Simulation summary

formula, space group, case, experiment, method, remark, result
Hf2V2S3Se5, -, "nanosheet, in the Hf2Sn2S3Se5 lattice", -, GGA-PBEsol, -, nearest-neighbor distance averaged over all atoms 2.485 Å; z_max − z_min of the atomic positions 3.044 Å; average of the 6 shortest interatomic distances from the V site 2.531 Å
GaAl2As3, P3m1, -, -, AM05, -, calculated E_g (direct) 0.882 eV
gamma-gallium monoselenide, "R3m, rhombohedral", +2.4% biaxial strain parallel to (0001), "unstrained GaSe (hexagonal (lamellar)): density 5.01 g/cm³; unstrained GaSe (rhombohedral, R3m): a = 3.746, c = 23.91 Å (298 K, hexagonal axes)", r2SCAN+D3(BJ), -, unit cell dimension a 3.844 Å; lattice constant c 23.66 Å; ρ_calc 4.893 g/cm³; nearest-neighbor distance averaged over all atoms 2.458 Å; shortest bond length from Ga to its first coordination sphere 2.434 Å; maximum distance from Ga to its first-shell neighbors 2.483 Å
monoclinic Ge4SSeTe2, "P2/m, monoclinic", -, -, PET-OMat-S (machine-learned potential), -, volume 24 Å3/atom
ordered Mo0.5W0.5S2, -, "nanosheet, uniaxial ΔL/L_0 = +3% along the in-plane direction orthogonal to a shortest lattice vector", -, GGA-PBE, -, calculated E_g (direct) 1.574 eV
Y2ScGaN4, R3m, -, -, r²SCAN, -, ΔE_f -1.5 eV per atom
tetragonal NaYGe2O6, "P4/mmm, tetragonal", -, -, revPBE, -, hole conductivity effective mass (directional harmonic mean) 1.820 m0
1T-hafnium(IV) selenide, -, -, -, PBE+D3(BJ), -, volume 24 Å3/atom
In5AlP2As4, Pm, -0.8% biaxial strain in the (001) plane, -, GGA-PBE, doubtful: the gap is so narrow that the bands may be crossed or inverted, calculated bandgap energy 0.0 eV
CdCl2-type cadmium dibromide, "R-3m, rhombohedral", -, band gap 4.5 eV, GGA-PBE, -, calculated bandgap energy 2.8 eV
tetragonal Bi2ScAlO6, "P4/mmm, tetragonal", -, -, r²SCAN, -, electron band mass 0.19 m0
3C-carborundum, "F-43m, cubic", -, volume 10.35 Å³/atom (diffraction), PBE+D4, -, volume 10 Å3/atom